Calculated properties

* In2Ca3N4 [Pnnm]: DD-RSH-CAM with spin-orbit coupling calculated energy gap 1.85 eV
* Pb4BaS5 [R-3m]: r2SCAN+rVV10 calculated energy gap 1.03 eV
* AuBa [Pnma]: DFT (r2SCAN) calculated energy gap 0.00 eV
* In4Li2S5 [P-3m1]: hybrid DFT (HSE06) calculated energy gap 0.53 eV
* TiZr2GeO8 [Cmmm]: DFT (r2SCAN) calculated energy gap 2.10 eV
* Ga4Ni4Ca3 [I-43m]: DFT (r2SCAN) calculated energy gap 0.00 eV
* Bi5Hg2Li3Na2 [P3m1]: r2SCAN+rVV10 calculated energy gap 0.00 eV
* AuLi5K4 [I4/mmm]: DFT (r2SCAN) calculated energy gap 0.00 eV
* K2Ge2Si2O7 [P-3m1]: hybrid DFT (HSE06) calculated energy gap 4.46 eV
* ZrBaN2 [P4/nmm]: hybrid DFT (HSE06) calculated energy gap 2.04 eV; vs measured: band gap 1.97 eV (polycrystal, optical absorption edge)
* GeBrCl4 [P-3]: hybrid DFT (HSE06) calculated energy gap 2.42 eV
* PbP [R3m]: DFT (r2SCAN) calculated energy gap 0.35 eV